RbVI3 (P63cm): calculated and measured properties

Volume: measured: 37.76 Å³/atom (diffraction) | calculated: r2SCAN+U+rVV10 37.53 Å³/atom